Crystal	Symmetry	System	Functional	Remark	Result	experiment
h-holmium manganite	-	-	r²SCAN+U, Reuss's bound at 300 K	-	K$_0$ 162 GPa	-
C15 LuFe$_2$	-	-	r²SCANh	-	net magnetic moment μ 1.34 Bohr magnetons per atom	saturation moment per atom 0.99 μB (C15)
7M-calcium pyrotantalate	-	-	LDA	-	high-frequency dielectric constant ε$_∞$ 4.75	-
cubic Y2O3	Ia-3	-	r²SCANh	-	K$_0$ 152 GPa	bulk modulus 147 GPa (C-type cubic bixbyite, powder, high-pressure XRD)
galena (lead sulfide)	-	after r2SCAN+rVV10 structural relaxation	G₀W₀@r²SCAN	-	computed VBM–CBM gap 0.92 eV	band gap 0.41 eV (powder, diffuse reflectance)
inverse spinel copper ferrite	Imma, #74	-	r²SCAN+U	-	lattice parameter a 5.825 angstrom; cell length b 5.767 angstrom; c lattice constant 8.846 angstrom	-
NiWO4	P2/c	-	HSE06	the highest polar mode's	zone-center TO phonon frequency 882 cm^-1	-
HoPt3	Pm-3m	-	BLYP	-	E$_{form}$ -1.10 eV per atom	-
chalcopyrite CuGaSe2	I-42d	on the r2SCAN structure	HLE17	-	computed VBM–CBM gap 0.74 eV	band gap 1.7 eV (chalcopyrite)
γ-germanium nitride	Fd-3m, #227	r2SCAN-optimized structure	r²SCAN0	-	computed minimum direct band gap 4.52 eV	-
Ba$_2$YInSe$_5$	Cmc2$_1$, #36	-	PBE0	-	computed VBM–CBM gap 2.76 eV	band gap 2.31 eV (powder, diffuse reflectance)
CdCl2-type CoCl2	R-3m	-	PBEsol+U	of the electrons alone, at long wavelengths, on the crystal relaxed again in that, with a U of 3.32 eV on Co; relaxed again to a c axis 7% longer than its ground state's	optical index n 1.90; optical birefringence 0.329	refractive index 1.51 (at 630 nm)